Computed values

MnNiSbAs (space group P3m1) by r²SCAN, from the Fermi surface → mean plasma frequency 4.06 eV
Lu2Y2ThIn3 (space group Cmcm, No. 63) by r²SCAN, from the Fermi surface → mean plasma frequency 1.79 eV
LaLuBiO2 (space group P4/mmm) by r²SCAN+rVV10, from the Fermi surface → mean plasma frequency 4.58 eV
Ca6Tl5F2 (space group I4/mmm, No. 139) by r²SCAN+rVV10, from the Fermi surface → mean plasma frequency 5.09 eV
Zr6N (space group R-3, No. 148) by r²SCAN, from the Fermi surface → mean plasma frequency 2.34 eV
Y3Tc2Si3 (space group Cmcm) by r²SCAN, from the Fermi surface → mean plasma frequency 2.64 eV
LaPtAl4Ge2 (space group R-3m, No. 166) by r²SCAN+rVV10, from the Fermi surface → mean plasma frequency 3.45 eV
BaTc4P2 (space group Cmmm) by r²SCAN, from the Fermi surface → mean plasma frequency 3.82 eV
LaIr3Si2 (space group P6/mmm, No. 191) by r²SCAN, from the Fermi surface → mean plasma frequency 5.43 eV
Th3In (space group P4_122, No. 91) by r²SCAN, from the Fermi surface → mean plasma frequency 2.22 eV
W3Mn3C (space group Fd-3m) by r²SCAN, from the Fermi surface → mean plasma frequency 1.91 eV
3R-TaS2 (space group R3m) by r²SCAN+rVV10, from the Fermi surface → mean plasma frequency 2.30 eV; vs measured: TaS2 (P63/mmc): plasma energy = 2.98 eV (single crystal, in the basal plane, in-plane reflectivity)
Lu3Ni2Ir4B3 (space group C2) by r²SCAN, from the Fermi surface → mean plasma frequency 2.17 eV
CaGeN (space group P4/nmm, No. 129) by r²SCAN+rVV10, from the Fermi surface → mean plasma frequency 5.59 eV
Mo3Te4 (space group R-3, No. 148) by r²SCAN+rVV10, from the Fermi surface → mean plasma frequency 1.14 eV
RbCd6 (space group P-31m, No. 162) by r²SCAN+rVV10, from the Fermi surface → mean plasma frequency 5.31 eV
Ca3SnN (space group Pnma, No. 62) by r²SCAN+rVV10, from the Fermi surface → mean plasma frequency 3.04 eV
dhcp FeH by r²SCAN, from the Fermi surface → mean plasma frequency 5.27 eV
W2ReFe2 (space group R-3m, No. 166) by r²SCAN, from the Fermi surface → mean plasma frequency 4.28 eV
Th3Pd3Au (space group R-3, No. 148) by PBE, from the Fermi surface → mean plasma frequency 2.21 eV
LiAuAl2 (space group Fm-3m, No. 225) by r²SCAN, from the Fermi surface → mean plasma frequency 4.75 eV
Fe2P-type Mn2P (space group P-62m) by r²SCAN, from the Fermi surface → mean plasma frequency 2.53 eV
Pt2ZrIn (space group P63/mmc) by r²SCAN, from the Fermi surface → mean plasma frequency 4.45 eV
Zr3O (space group R32, No. 155) by r²SCAN+rVV10, from the Fermi surface → mean plasma frequency 1.72 eV